Fe2Co3Ni3 in P-4m2, #115 was studied in SCAN (remark: doubtful: it includes the strain energy of another functional's geometry), where its E_f equals -0.11 eV/atom.

Within GFN1-xTB (tight binding), In6As3SbP2 in P31m, #157 (-3% strain along the [0001] axis, no transverse cell relaxation) is found to have a strain energy of 8.179 meV atom⁻¹ and a tension-positive uniaxial stress of -3.091 GPa.

Within HSE06@PBE, Ga2TeSe in P3m1, #156 (uniaxially strained by +1.6% along [11-20]) is found to have a calculated lowest direct band-gap energy E_dir of 0.315 eV. When GaTe0.5Se0.5 (alloy, monoclinic, C2/m) is measured, the band gap is 1.8 eV (nanostructure, photoluminescence).

Within BLYP, WMoGeSi3 in Amm2, #38 is found to have a calculated bandgap of 0.00 eV.

Within vdW-DF-C09, Sr2HfRuO6 in C2/m, #12 is found to have a cell volume per atom of 12.8 Å³/atom.

Within GGA-PBEsol, Cd2HgS3 in I-4m2, #119 (+2% (001) biaxial strain) is found to have a strain energy of 2.685 meV atom⁻¹ and a direction-averaged in-plane stress σip (positive for tension) of 0.889 GPa.

Within GGA-PBE, HfMo2N3 in P63/mmc is found to have a D(E) averaged from about 0.4 eV below to about 0.4 eV above EF of 0.350 states/eV per atom and a ΔE relative to the P-6m2 configuration of -16.60 meV atom⁻¹.

YLaN2 in P4/mmm, #123 was studied in PET-MAD-S 1.6 (machine-learned potential), where its E_f equals -1.74 eV/atom.

Within r²SCAN, HfZrNbN3 in P3m1 (+1.6% biaxial strain in the (0001) plane) is found to have a D(E) averaged from about 0.2 eV below to about 0.2 eV above EF of 0.335 states/eV per atom, a strain energy of 7.909 meV atom⁻¹ and a direction-averaged in-plane stress σip (positive for tension) of 6.934 GPa.

Within GGA-PBEsol, Mg2ZnO3 in I4/mmm (+0.75% biaxial strain in the (001) plane) is found to have a static dielectric constant ε0 of 14.5.

Within PET-OMAD-S (machine-learned potential), In4N3P in P-43m, #215 is found to have an empirical-model Hv of 5.893 GPa, a polycrystalline P-wave velocity of 5.054 km s⁻¹, a transverse elastic wave velocity in the polycrystal of 2.501 km s⁻¹ and a θD from the mean sound velocity of 320.6 K.

Within r²SCAN, IrMoO5 in Amm2, #38 (+3.6% (001) biaxial strain) is found to have a calculated bandgap of 0.00 eV.

IrNiGe2 in Pmn21 was studied in PET-OMAD-S (machine-learned potential), where its cell volume per atom equals 14.4 Å³/atom.

hexagonal CdTe was studied in PBE0, where its calculated bandgap equals 2.01 eV. Experiment gives CdTe (P63mc) a band gap of 1.47 eV (film, UV-Vis absorption).

Within r²SCAN, Na2LiOs2O6 in R-3, #148 is found to have a D(E) averaged from about 0.4 eV below to about 0.4 eV above EF of 0.414 states/eV per atom, a spin polarization around the Fermi energy of 15.81 % and a largest on-site spin moment of 0.382 Bohr magnetons.

Mo6GaSb in Pm-3, #200 was studied in r²SCAN, where its calculated bandgap equals 0.00 eV.

Co2SiO4 in Fd-3m, #227 (at 8 GPa) was studied in rigid-ion Morse (force field), where its cell volume per atom equals 9.3 Å³/atom. In the lab, Co2SiO4 (Pnma) at ambient pressure shows a volume of 10.54 Å³/atom (diffraction).

wurtzite AlN was studied in GW (G0W0 from PBE), where its calculated bandgap equals 5.77 eV. In the lab, it shows a band gap of 6.2 eV (2H, direct).

La2YTaO7 in Cmmm, #65 (at 7.5 GPa) was studied in GGA-PBEsol, where its unit-cell parameter a equals 7.233 Å, its b lattice parameter equals 10.75 Å, its c lattice constant equals 3.887 Å, its ρ equals 7.250 g/cm^3, its nearest-neighbor distance averaged over all atoms equals 2.115 Å and its smallest first-neighbour distance of yttrium equals 2.336 Å.

Within PBE+D3(BJ), Bi2Sb2Se3Te3 in R3m is found to have a unit-cell parameter a of 4.206 Å, a c lattice constant of 58.29 Å, a ρ of 7.147 g/cm^3, a nearest-neighbor distance averaged over all atoms of 2.982 Å, a smallest first-neighbour distance of bismuth of 2.885 Å and a longest Bi–X distance (X = first-shell neighbor) of 3.059 Å.

Within GGA-PBEsol, rocksalt CdS (remark: doubtful: the gap is so narrow that the bands may be crossed or inverted) is found to have a calculated bandgap of 0.06 eV. When CdS (phase not stated) is measured, the band gap is 2.42 eV (direct, bulk).

InGaPSb in R3m, #160 was studied in GGA-PBEsol (remark: without LO-TO splitting), where its highest Γ-point phonon frequency equals 330 cm^-1.

PtCuAl2 in P2/m, #10 (+1.5% (001) biaxial strain) was studied in GGA-PBEsol, where its cell volume per atom equals 14.2 Å³/atom.

Sn3Se2S4 in P-1, #2 was studied in r²SCAN+D3(BJ), where its E_f equals -0.53 eV/atom.

Within r²SCAN, Ti2SiN in R-3m, #166 (+0.75% (11-20) biaxial strain) is found to have a cell volume per atom of 12.7 Å³/atom.

W2Se3Te in P3m1, #156 was studied in LDA, where its electron band mass equals 0.47 m0.

Within PET-OMat-S+D3(BJ) (machine-learned potential), MoSSe in P-6m2, #187 is found to have a cell volume per atom of 18.5 Å³/atom.

Within GGA-PBEsol, Li2TaVS6 in R3, #146 is found to have a hole eff. mass (directional harmonic avg.) of 0.588 m0.

CoCu in C2/m, #12 (uniaxially strained by -0.8% along [100]) was studied in GGA-PBE, where its net spin moment equals 0.79 μB per atom.

Within GGA-PBE, C14 TaMn2 (-3% (10-10) biaxial strain) is found to have a D(E) averaged from about 0.4 eV below to about 0.4 eV above EF of 1.348 states/eV per atom, a largest on-site spin moment of 0.000 Bohr magnetons and a spin polarization around the Fermi energy of 2.63 %.

Si5C7 in Amm2, #38 (at 1.5 GPa) was studied in r²SCAN+rVV10, where its cell volume per atom equals 12.7 Å³/atom.

Within LDA, calcite-type NiCO3 is found to have a largest on-site spin moment of 1.478 Bohr magnetons. In experiments on it, the ordered moment is 1.9 μB (for Ni, at 4.5 K, by neutron diffraction, on a powder).